Compound	Symmetry	Case	Theory	Remark	Magnetic moment [Bohr magnetons per atom]	experiment
Al₄Pd₂Mn	No. 166	-	PBEsol	-	0.27	-
CoMn₂Ge	No. 216	P = 16 GPa	PBEsol+SOC	-	0.75	CoMn2Ge (F-43m) at ambient pressure: saturation moment per atom = 0.7475 μB (polycrystal, 5 K, SQUID)
PtCo₃	No. 139	uniaxial strain ε = -4.5% along [001]	PBEsol	-	1.37	-
Fe₂MnTi₃	No. 123	-	AM05	doubtful	0.06	-
Zn₃Np	No. 221	-	LDA	not the ground state	0.00	-
In₃Ni₂Co₂Hf	No. 115	-	TASK	-	0.40	-
Pt₅Cr	No. 123	(001) biaxial strain, ε∥ = +1%, ε⊥ = 0	r2SCAN	doubtful: the run may have ended in a false, metastable or unconverged electronic or spin state	0.00	-
Mn₃MgSSe₃	No. 156	same cell size and shape as MgZn₃SSe₃	HSE06	-	1.87	-